- Cs2WO2S2 (C2/c, no. 15), (001) in-plane biaxial strain of -0.75%: r²SCAN volume 29 Å3/atom
- Cu3AlS4 (I-42m): GGA-PBEsol N(E) within ~0.2 eV of EF 0.666 states/eV per atom, VRH shear modulus G 23.55 GPa, Young's modulus (Voigt–Reuss–Hill average) 65.14 GPa, elastic stiffness coefficient c11 106.3 GPa, elastic stiffness coefficient c12 86.85 GPa, elastic stiffness coefficient c13 83.08 GPa
- Sn3Te5Se (R3, no. 146): rVV10 bulk modulus 43 GPa
- YNi3Cu2 (P6/mmm, no. 191): HSE N(E) within ~0.2 eV of EF 0.409 states/eV per atom
- BaScGeF (P4/nmm, no. 129): r2SCAN+D3(BJ) lowest ω_opt(Γ) (< 0 if imaginary) 55.62 cm-1
- Zr2TaNbO8F2 (P2): r²SCAN volume 13 Å3/atom
- α-Bi2SeO5, (100) in-plane biaxial strain of +1.6%: RS-DDH calculated Eg^dir 4.584 eV
- HfRuCoAl (F-43m): PET-OMat-S (machine-learned potential) lowest ω_opt(Γ) (< 0 if imaginary) 190.5 cm-1
- InGaS2 (C2/c): PBE0 calculated Eg^dir 1.772 eV
- Sc3Pt2Sn3 (P-62m): r²SCAN volume 20 Å3/atom
- NaAlTe2 (R-3m, no. 166): MS-B86bl volume 28 Å3/atom
- TbOF (P4/nmm, no. 129): PBEsol+SOC N(E) within ~0.2 eV of EF 2.281 states/eV per atom, maximum local spin moment 5.760 Bohr magnetons, maximum on-site orbital magnetic moment (absolute value) 1.663 Bohr magnetons
- Ni2PdSi2 (P4/mbm): SevenNet-0 (machine-learned potential) lowest ω_opt(Γ) (< 0 if imaginary) 51.36 cm-1
- Ba2InO3F (P4/nmm), +1% biaxial strain in the (001) plane: r²SCAN volume 18 Å3/atom
- La2PtPdP2 (P-6m2, no. 187): GGA-PBEsol elastic stiffness coefficient c33 145.1 GPa, elastic stiffness coefficient c44 45.10 GPa, VRH Poisson's ratio 0.320, longitudinal wave speed cL in a polycrystal 4.630 km s⁻¹, transverse wave speed cT in a polycrystalline solid 2.382 km s⁻¹, elastic Debye temperature θD 290.3 K
- MgZn3Se3Te (P3m1): DD-r2SCANH calculated electronic band gap 2.0 eV
- CuLu3Sb2Te2 (P-4m2): WC calculated electronic band gap 0.9 eV
- InAl3Ga3P4Sb3 (Cm, no. 8), (001) in-plane biaxial strain of -3%: HSE lowest ω_opt(Γ) (< 0 if imaginary) 37.31 cm-1
- Ra4AsP3H4 (R3m, no. 160): r2SCAN+D3(BJ) conduction-band effective mass 0.48 m₀
- LaNi2PC (Cmcm, no. 63): PET-MAD-S 1.6 (machine-learned potential) VRH shear modulus G 70.43 GPa, Young's modulus (Voigt–Reuss–Hill average) 178.7 GPa, VRH Poisson's ratio 0.269, longitudinal wave speed cL in a polycrystal 5.622 km s⁻¹, transverse wave speed cT in a polycrystalline solid 3.162 km s⁻¹, elastic Debye temperature θD 433.5 K
- In2O3 (P63/mmc, no. 194), 4 GPa: GGA-PBEsol volume 13 Å3/atom [measured: In2O3 (R-3c) at ambient pressure: volume 12.61 Å³/atom (diffraction)]
- B2AsSb (R3m, no. 160), [1-100] axis strained uniaxially by -1.5%: r²SCAN lattice parameter along the a axis 3.521 angstrom, length of lattice vector c 17.48 angstrom, density ρ 5.742 g/cm^3, mean nearest-neighbour distance 2.111 angstrom, smallest first-neighbour distance of arsenic 2.057 angstrom, distance from As to its farthest first-shell neighbor 2.154 angstrom
- Ga3Al2N3P2 (R3m, no. 160): HISS N(E) within ~0.2 eV of EF 0.014 states/eV per atom
- cinnabar CdTe (P3121, no. 152): r²SCAN calculated electronic band gap 0.6 eV [measured: CdTe (F-43m): band gap 1.47 eV (direct)]